Simulation summary

* Sn3Si2GeO12 (space group P2), at 10 GPa: DFT (PBE) computed band gap 1.97 eV
* tetragonal AuNaCs2Cl6 (space group I4/mmm, tetragonal), biaxially strained by +2.4% in the (110) plane: HSE06@PBE computed band gap 2.25 eV
* orthorhombic Cd2Mg3O5 (space group Immm, orthorhombic): PBE0+D3(BJ) (remark: doubtful: the step to a band edge, which was taken from another method's bands, may not hold here) computed band gap 3.61 eV
* ZnHgTe2 (space group P4/mmm): DFT (PBE) computed band gap 0.00 eV
* trigonal B6As5N (space group P31m, trigonal), in the B6P5N lattice: DFT (PBE) computed band gap 0.63 eV
* Sb2SeTe2, sheet: DFT (PBEsol) computed band gap 0.79 eV
* WC-type TaN, +1.2% uniaxial strain parallel to [0001]: DFT (PBEsol) computed band gap 0.00 eV; vs experiment: unstrained TaN (ε, hexagonal, P-62m): band gap = 0 eV (a metal, no gap)
* Li2TaNbO6 (space group R-3): GW (G₀W₀@PBE) computed band gap 4.03 eV
* orthorhombic perovskite NbRbO3, -1.2% uniaxial strain parallel to [001]: GW (G₀W₀@PBE) computed band gap 3.39 eV
* monoclinic In4CdZnSe8 (space group C2, monoclinic), -1% uniaxial strain parallel to [001]: DFT (PBEsol) computed band gap 0.81 eV
* WC-type NbN (space group P-6m2, hexagonal), biaxially strained by -1.5% in the (0001) plane: DFT (PBEsol) computed band gap 0.00 eV; vs experiment: unstrained NbN (phase not stated): band gap = 0 eV (a metal, no gap)
* GeSe, freestanding sheet, uniaxial strain εxx = +1.2%, x ∥ shortest lattice vector: HSEsol computed band gap 1.22 eV
* GeSi2N4 (space group Pm), +2% biaxial strain in the (001) plane, other dimensions held: HSE06@PBE computed band gap 4.38 eV
* CaO: DFT-LDA computed band gap 3.42 eV; vs experiment: band gap = 7.03 eV
* Sn3GeO4 (space group Cm): vdW-DF2 computed band gap 1.52 eV
* cubic perovskite SnPbO3, in the BaSnO3 lattice: RPBE computed band gap 1.06 eV; vs experiment: unstrained SnPbO3 (Fd-3m): band gap = 2.8 eV (powder, UV-vis diffuse reflectance)
* rhombohedral GeSb2Te4 (space group R-3m, rhombohedral), biaxially strained by -1.2% in the (0001) plane: DFT (PBEsol) computed band gap 0.00 eV
* orthorhombic TiGeO4 (space group Cmmm, orthorhombic): DFT (PBEsol) computed band gap 1.16 eV
* rock-salt KH: GW (G₀W₀@LDA) computed band gap 5.89 eV
* orthorhombic NaOH, -3% uniaxial strain parallel to [010]: HSE06@PBE computed band gap 4.67 eV
* cubic NbAg3S4 (space group P-43m, cubic): hybrid DFT (HSE06) computed band gap 2.49 eV
* TiMo7 (space group C2/m), -2% uniaxial strain along [001]: DFT-LDA computed band gap 0.00 eV
* triclinic SnGeS2 (space group P1, triclinic): rev-vdW-DF2 computed band gap 0.92 eV
* orthorhombic SiGe (space group Pnma, orthorhombic), +3% uniaxial strain parallel to [010]: GFN1-xTB (tight binding) computed band gap 0.00 eV; vs experiment: Si0.5Ge0.5 (alloy, amorphous): optical gap = 1.45 eV (film, hydrogenated a-Si,Ge:H, about 50 at.% Ge, glow discharge, Tauc plot)
* orthorhombic Nb2ZrHfO8 (space group C222, orthorhombic): HSE03 computed band gap 0.00 eV
* orthorhombic Mo2Ti5C3N4 (space group Imm2, orthorhombic), biaxially strained by -3% in the (100) plane: DFT (PBEsol) computed band gap 0.00 eV
* cubic NiVP (space group F-43m, cubic), +3.6% shear deformation between [001] and [110]: DFT (PBEsol) computed band gap 0.00 eV
* HfZrGe2O8 (space group I-4), +0.8% biaxial strain in the (001) plane: DFT (PBEsol) computed band gap 3.71 eV
* karrooite (MgTi2O5) (space group Cmcm), +2% biaxial strain in the (100) plane: GFN1-xTB (tight binding) computed band gap 1.86 eV; vs experiment: unstrained MgTi2O5 (pseudobrookite, Cmcm): band gap = 3.4 eV
* monoclinic Sn2Hf2Se3S5 (space group Cm, monoclinic), +1.5% shear deformation between [010] and [100]: hybrid DFT (HSE06) (remark: doubtful: the step to a band edge, which was taken from another method's bands, may not hold here) computed band gap 0.00 eV
* hexagonal CuLiSi (space group P-62m, hexagonal): DFT (PBEsol) computed band gap 0.00 eV
* ScIn3O6 (space group P-3m1), +1.6% uniaxial strain along [11-20], other dimensions held: DFT (PBE) computed band gap 1.02 eV